With r2SCAN meta-GGA, we obtain for the Y_Au[0] defect in half-Heusler YAuSn (periodic cell with 24 atoms) an average outward movement of the atoms coordinating the defect site of 0.115 Å and a maximum host-atom displacement Δr_max of 0.211 Å.

Calculations on a free-standing 2D crystal of 1T-stannic selenide (space group P-3m1) (4 monolayers) with LAK yield a theoretical direct gap E_g,dir of 1.452 eV. As measured, bulk SnSe2 (P-3m1) has a smallest direct gap of 1.62 eV (optical measurement).

Calculations on the (11-20) Cd2SSe surface (space group P3m1) (4.3 Å slab) with DFT (PBE) yield an ionisation energy of 6.03 eV.

Calculations on the (001) surface of FeB-type HfSi (space group Pnma) (13.1 Å film) with DFT (PBE) yield an E_vac − E_F of 4.04 eV.

With PBE+D3(BJ), we obtain for the (110) surface of SnSSe (space group Imma) (5.3 Å film) a theoretical direct gap E_g,dir of 1.117 eV.

With DFT (PBEsol), we obtain for the (010) surface of NiTi (space group P21/m) (6.0 Å film) a ⟨d_NN⟩ of 2.440 Å, a separation of the film's two opposite outermost atomic planes of 3.814 Å and a minimum interatomic distance of 2.433 Å.

With PBEsol+D3(BJ), we obtain for In2Ga6P6SbAs (space group P1) a conduction-band effective mass of 0.07 m₀.

With r2SCAN meta-GGA, we obtain for the Al_Ge defect (site 1 of 2) in HfSnGe2O8 (space group I-4) (1/8 substitution) (remark: doubtful: it includes the strain energy of another functional's geometry) a substitution energy E_sub of -1.40 eV.

Calculations on a neutral Ti vacancy (site 1 of 3) in Ti3Mo3Al2C4 (space group P3m1) (48-atom cell, from the pure elements) with DFT (PBE) yield a ΔE_f of 5.06 eV.

Calculations on tantalum molybdenum nitride (TaMoN) (space group P4/nmm) with vdW-DF2 yield an E_f of -0.83 eV atom⁻¹.

Calculations on the Al_Sn defect in Fe-Sn compound Fe3Sn (space group P63/mmc) (1/6 substitution) with DFT (PBEsol) yield a substitution energy E_sub of -0.66 eV.

Calculations on Pb substituting for Bi in Bi2Ti4O11 (space group C2/m) (1 in 4) with PET-OMat-S (machine-learned potential) yield a substitution energy E_sub of 0.80 eV.

Calculations on the (11-20) face of gallium aluminum arsenide (GaAl3As4) (space group R3m) (6.0 Å slab) with DFT-LDA yield a theoretical VBM–CBM gap of 0.20 eV. As measured, bulk Ga0.25Al0.75As (alloy, F-43m) has a band gap of 2.0 eV (300 K, indirect, Schottky barrier photoresponse).

Calculations on SnGe (space group Fmmm) with MACE-MPA-0 (machine-learned potential) yield a volume per atom of 23.9 Å3/atom.

With revPBE, we obtain for a neutral Al vacancy (site 2 of 2) in GaAl2Sb3 (space group P3m1) (24-atom cell, from the pure elements) (remark: doubtful: it includes the strain energy of another functional's geometry) a ΔE_f of 2.13 eV.

With DFT (PBEsol), we obtain for As substituting for Ge (site 2 of 2) in Hf6Ni16Ge7 (space group Fm-3m) (1 in 7) a substitution energy E_sub of 0.04 eV.